Calculated properties

Calculations on AuAsS [Pnma] with HSE06 yield an average volume per atom of 23 Å³ per atom. With PBEsol, we obtain for Cu5Sn [C2/m] an average volume per atom of 13 Å³ per atom. Calculations on CdZnAlIn3O8 [R3m] with Hartree-Fock yield an average volume per atom of 12 Å³ per atom. With HSE06+D3, we obtain for SbAlSe3 [R3m] an average volume per atom of 24 Å³ per atom. Calculations on Ga5N4Sb [Imm2] with r²SCAN yield an average volume per atom of 14 Å³ per atom. With BEEF-vdW, we obtain for Ti2Au2Cu2InAl [P-4m2] an average volume per atom of 16 Å³ per atom. With BEEF-vdW, we obtain for Ca2AuO2Br [R-3m] an average volume per atom of 21 Å³ per atom. With BEEF-vdW, we obtain for D022 TaAl3 an average volume per atom of 16 Å³ per atom. In the lab, it shows a volume of 15.75 Å³/atom (293 K, diffraction). Calculations on Ta2HfSi3C6 [P3m1] with r2SCAN-L yield an average volume per atom of 13 Å³ per atom. Calculations on CdZn2Se3 [P3m1] (at 4.5 GPa) with HSE06 yield an average volume per atom of 23 Å³ per atom. Calculations on Li6AsP [P-6m2] with r²SCAN yield an average volume per atom of 15 Å³ per atom. With r²SCAN, we obtain for PtB [I4/mmm] an average volume per atom of 14 Å³ per atom. As measured, PtB (P63/mmc) has a volume of 9.91 Å³/atom (diffraction). Calculations on Sc4Ti4Si3Ge [I4mm] with PBEsol yield an average volume per atom of 18 Å³ per atom. Calculations on CsLiCu2Br4 [I222] with BLYP yield an average volume per atom of 35 Å³ per atom. Calculations on Pd7In [I4/mmm] with r2SCAN+SOC yield an average volume per atom of 15 Å³ per atom. Calculations on Ca2CdO3 [Immm] with r²SCAN yield an average volume per atom of 14 Å³ per atom. With r²SCAN, we obtain for Ni2In-type Fe2Ge (remark: doubtful) an average volume per atom of 12 Å³ per atom. Calculations on BeZn3Te4 [P-4m2] (-1.2% biaxial strain in the (100) plane) with r²SCAN yield an average volume per atom of 27 Å³ per atom. Calculations on CoPt2 [C2/m] with r²SCAN yield an average volume per atom of 14 Å³ per atom. With PET-OMat-S (machine-learned potential), we obtain for Ba4Pt2ZnCuSb4 [Imm2] (-2% uniaxial strain along [001]) an average volume per atom of 31 Å³ per atom. With HSE06, we obtain for VIr7 [Fm-3m] an average volume per atom of 14 Å³ per atom. With r²SCAN, we obtain for SrSn4SeS4 [Imm2] an average volume per atom of 26 Å³ per atom. Calculations on HfSnO [P3m1] with MACE-MPA-0 (machine-learned potential) (remark: doubtful: it relaxed to a cell whose proportions differ from the given one's by over 8%) yield an average volume per atom of 20 Å³ per atom. With PBEsol+D3(BJ), we obtain for LiCa2AgI6 [R3] an average volume per atom of 33 Å³ per atom. With r²SCAN, we obtain for Ca2Zn2SiGe [P-6m2] an average volume per atom of 21 Å³ per atom. With r²SCAN, we obtain for SrPb3S4 [R-3m] (+0.5% uniaxial strain along [1-100]) an average volume per atom of 27 Å³ per atom. Calculations on AgBO2 [C2/c] with r2SCAN+D3(BJ) yield an average volume per atom of 12 Å³ per atom. Calculations on ZrMoGe2Sb2 [P4mm] with HSE06 yield an average volume per atom of 19 Å³ per atom. Calculations on CaLaAuNi [Amm2] with r²SCAN yield an average volume per atom of 25 Å³ per atom. Calculations on CsLiSO4 [F-43m] with SevenNet-0 (machine-learned potential) yield an average volume per atom of 18 Å³ per atom. In the lab, CsLiSO4 (Pnma) shows a volume of 16.25 Å³/atom (diffraction). With B3LYP+SOC, we obtain for Fr2BaPbF6 [R3] an average volume per atom of 25 Å³ per atom. Calculations on YAlF6 [Fm-3m] (-3% biaxial strain in the (001) plane) with revTPSS yield an average volume per atom of 15 Å³ per atom.